compound; symmetry; system; observed; functional; remark; result
GaSe2; P1; -; -; HSE; -; calculated Eg 1.53 eV
cubic perovskite BiFeO3; -; -; BiFeO3 (R3c): ordered moment = 3.9 μB (for Fe, give or take 0.2, including the spin that spreads onto neighbouring oxygen, at 5 K, by inelastic neutron scattering, on a single crystal); vdW-DF; not the ground state; largest local magnetic moment (spin contribution) 3.647 μ_B
Ga3Nb2Ti; Cmmm; lattice fixed to that of TiV2Ga3; -; r2SCAN+D3(BJ); -; density of electronic states g(E) within roughly 0.2 eV on either side of the Fermi level 0.324 states/eV per atom
ordered In0.25Al0.75P; P-4m2; -; -; r2SCAN+rVV10; doubtful: it includes the strain energy of another functional's geometry; formation energy per atom -0.62 eV per atom
Ca3O6Ru; C2/m; -; -; GAM; -; calculated Eg 0.00 eV
Mn3Ni5; Cmmm; -2% uniaxial strain parallel to [010]; -; r²SCAN; -; calculated Eg 0.00 eV
O5Sc2Sr2; P4/mmm; -3% uniaxial strain parallel to [100]; -; HSE; doubtful; hole eff. mass (directional harmonic avg.) 1.127 m₀
Al2CaO6Zr; R3; -; -; HSE; -; formation energy per atom -3.27 eV per atom
Au2Ga2Mg2Sc; R-3m; -; -; PET-OMat-S (machine-learned potential); -; bulk modulus 78 GPa
GeIn2S4; I-4m2; at 8 GPa; -; r²SCAN; -; "cell length a 5.208 Å; cell parameter along the c axis 10.07 Å; density 5.234 g/cm3; mean nearest-neighbour distance 2.527 Å; minimum first-shell coordination distance d_min of Ge 2.504 Å; longest Ge bond length in the first coordination shell 2.604 Å"
H6SeSBr2; R3m; -0.5% biaxial strain in the (0001) plane; -; rev-vdW-DF2; doubtful; hole eff. mass (directional harmonic avg.) 0.761 m₀
Bi2Se2SnTe2; I-4m2; -; -; PET-OMat-S (machine-learned potential); without LO-TO splitting; top zone-centre optical mode 141 1/cm
LaCoPdSb2; P4/nmm; -; -; r²SCAN; -; calculated Eg 0.00 eV
Ag2Hg2S4Ti; I-42m; -; -; PET-OMat-S (machine-learned potential); -; formation energy per atom -0.25 eV per atom
GeSnSr2Zn2; P-6m2; -; -; LDA+U; -; volume 24.6 Å³ per atom
C4H20Cl6Ir2O6; P-1; (001) plane strained biaxially by +1.6%; -; HSE06+D3(BJ); -; calculated lowest direct band-gap energy E_dir 3.796 eV
AgAuLi2Sb4; P1; -; -; r²SCAN; -; density of electronic states g(E) within roughly 0.2 eV on either side of the Fermi level 0.062 states/eV per atom
Br2ClHNa4; P2/m; -; -; GGA-PBEsol; -; electron band mass 0.57 m₀
Mg2O4Ti; Imma; under biaxial strain of -2.4% in the (010) plane, other dimensions fixed; -; r2SCAN0; -; calculated Eg 6.22 eV
AuNiP; P4/nmm; -; -; TM; -; density of electronic states g(E) within roughly 0.2 eV on either side of the Fermi level 0.690 states/eV per atom
Pt2Se8SnZr; C2/m; -; -; LDA; -; calculated Eg 0.48 eV
ZrV3; P4/nmm; -; -; r²SCAN; -; volume 15.9 Å³ per atom
CoPt; P-3m1; lattice fixed to that of CoNi; unstrained CoPt (CuAuI type, P4/mmm): ordered moment = 1.6 μB (for Co, ordered); TASK; -; "density of electronic states g(E) within roughly 0.2 eV on either side of the Fermi level 0.471 states/eV per atom; mean Fermi velocity ⟨vF⟩ 6.837 10⁵ m/s; DOS spin polarization near EF -45.29 %; largest local magnetic moment (spin contribution) 1.850 μ_B"
AgAu2InSb2; P-4m2; -; -; SevenNet-0 (machine-learned potential); doubtful: it relaxed to a cell whose proportions differ from the given one's by over 8%; formation energy per atom -0.09 eV per atom